DFT results

r²SCAN run on SrCu2Sb2 [P4/nmm] finished: formation enthalpy = -0.50 eV/atom
r2SCAN+rVV10 run on PON [Cc] finished: formation enthalpy = -1.32 eV/atom [measured: PON (alloy, I-42d): formation enthalpy -371.7 kJ/mol (298 K, high-temperature solution calorimetry in sodium molybdate melt)]
r²SCAN run on NbVB4 [P6/mmm] finished: formation enthalpy = -0.75 eV/atom
r2SCAN+rVV10 run on Ba2BiInO6 [Fm-3m] finished: formation enthalpy = -2.22 eV/atom
r²SCAN run on TaMo4 [I4/mmm] finished: formation enthalpy = -0.12 eV/atom
r²SCAN run on FeNiAl5 [Cmcm] finished: formation enthalpy = -0.35 eV/atom
PBE0 run on La2SiO5 [P21/c] finished: formation enthalpy = -3.49 eV/atom
r²SCAN run on VRu4Ga3 [R-3m] finished: formation enthalpy = -0.44 eV/atom
r2SCAN+rVV10 run on KScMo2O8 [P-3m1] finished: formation enthalpy = -2.58 eV/atom
r2SCAN+rVV10 run on Cu3HgTe2 [C2/m] finished: formation enthalpy = -0.04 eV/atom
r²SCAN run on Sc3TaOs4 [Im-3m] finished: formation enthalpy = -0.50 eV/atom
r2SCAN+rVV10 run on Tl3S2 [Pm] finished: formation enthalpy = -0.37 eV/atom
r2SCAN+rVV10 run on KNaSe [Pnma] finished: formation enthalpy = -1.32 eV/atom
r2SCANh run on Ca4Bi2O9 [P-3c1] finished: formation enthalpy = -2.23 eV/atom
r²SCAN run on Bi3InO6 [R-3] finished: formation enthalpy = -1.37 eV/atom
r2SCAN+rVV10 run on AuAlTe2 [Ibam] finished: formation enthalpy = -0.34 eV/atom
r²SCAN run on PrMgSn [I4/mmm] finished: formation enthalpy = -0.70 eV/atom
HSEsol run on MgCdZn2Te4 [I-42m] finished: formation enthalpy = -0.67 eV/atom
r²SCAN run on Mn3FeGe2 [Ibam] finished: formation enthalpy = -0.17 eV/atom
r²SCAN run on Sr3Nb5O15 [C2/m] finished: formation enthalpy = -3.10 eV/atom
HSE06+D3 run on As2S3 [Pnma] finished: formation enthalpy = -0.12 eV/atom [measured: As2S3 (amorphous): formation enthalpy -66.9 kJ/mol, or -0.139 eV/atom (298.15 K)]
r2SCAN+rVV10 run on TiTaSe [P4/nmm] finished: formation enthalpy = -0.86 eV/atom
r2SCAN+rVV10 run on KTlGeSe3 [C2/m] finished: formation enthalpy = -0.72 eV/atom
r²SCAN run on Mn2Co3Ga [Cmmm] finished: formation enthalpy = -0.17 eV/atom
r2SCAN+rVV10 run on Cu3SbSe3 [P212121] finished: formation enthalpy = -0.17 eV/atom [measured: Cu3SbSe3 (Pnma): formation enthalpy -164 kJ/mol, or -0.2428 eV/atom (298 K, EMF)]
r²SCAN run on Ca4SiO6 [R-3c] finished: formation enthalpy = -3.13 eV/atom
r²SCAN run on HoNi2Si3 [I4/mmm] finished: formation enthalpy = -0.72 eV/atom
r²SCAN run on K3Ta3O6(BO3)2 [P-62m] finished: formation enthalpy = -2.87 eV/atom
r2SCAN0 run on SNAS (Sr3Al3NbSi2O14) finished: formation enthalpy = -3.34 eV/atom
r²SCAN run on black ZnP2 finished: formation enthalpy = -0.33 eV/atom [measured: ZnP2 (phase not stated): formation enthalpy -101.7 kJ/mol, or -0.3513 eV/atom (298 K)]
r²SCAN run on L21 Ni2MnSn finished: formation enthalpy = -0.24 eV/atom [measured: formation enthalpy -119 kJ/mol (give or take 0.03, by high-temperature direct reaction calorimetry)]
r²SCAN run on MgTaN2 [R-3m] finished: formation enthalpy = -1.27 eV/atom